Computed values

As measured, BaZnO2 (P3121) has a volume of 17.00 Å³/atom (diffraction). Hartree-Fock gives barium zinc oxide (BaZnO2) (P3_121, trigonal) an average volume per atom of 17.6 Å³ per atom. PET-OMat-S (machine-learned potential) predicts that ordered Cd0.75Zn0.25S (Amm2, orthorhombic) has a mean phonon thermal conductivity κph at a temperature of 300 K of 8.988 W/(m K) and an orientation-averaged phonon thermal conductivity at 300 K for isotopically pure material of 9.367 W/(m K). r²SCAN gives Hf6W3PdAu2 (Cmmm, orthorhombic) a calculated E_gap of 0.00 eV. PBEsol+D3(BJ) gives NaZnAs (P-6m2, hexagonal) a ΔEf of -0.31 eV atom⁻¹. Experiment gives InSb (sphalerite, F-43m) a band gap of 0.17 eV (300 K, direct). HSEsol predicts that wurtzite indium monoantimonide has a calculated E_gap of 0.16 eV. Experimentally, FeAu (P4/mmm) has an ordered moment of 2.5 μB (film, for Fe). AM05 gives FeAu (P4/nmm, tetragonal) a density of states within about 0.2 eV of the Fermi energy of 0.751 states/eV per atom, a mean Fermi speed of 3.966 10⁵ m/s, a spin polarization ratio near the Fermi energy of -56.61 % and a maximum local spin moment of 2.683 μB. HSE03 gives Ta4Mo (R-3m, rhombohedral) a density of states within about 0.2 eV of the Fermi energy of 0.904 states/eV per atom. r²SCAN+D3(BJ) gives Al2TeS4 (C2/m, monoclinic) an electron band mass of 0.43 m_e. Measurements on unstrained NiCuSb2 (P-3m1) find a = 4.057, c = 5.134 Å (300 K, synchrotron powder XRD). r²SCAN predicts that NiCuSb2 (P-3m1, trigonal) ((11-20)-plane biaxial strain: +2%) has a length of lattice vector a of 4.108 Å, a c of 5.207 Å, a ρ of 8.139 g/cm3, a mean nearest-neighbour (NN) spacing of 2.610 Å, a minimum first-shell distance around Sb of 2.617 Å and a distance from Sb to its farthest first-shell neighbor of 2.766 Å. DD-RSH-CAM gives InGa5As6 (P31m, trigonal) ([11-20] axis strained uniaxially by -1.5%) a calculated lowest direct band-gap energy E_dir of 1.052 eV. HSE12 predicts that B4P2AsSb (Amm2, orthorhombic) (P = 5 GPa) has a calculated lowest direct band-gap energy E_dir of 1.602 eV. HSE predicts that Cd2HgMgS4 (Pmm2, orthorhombic) has a ΔEf of -0.85 eV atom⁻¹.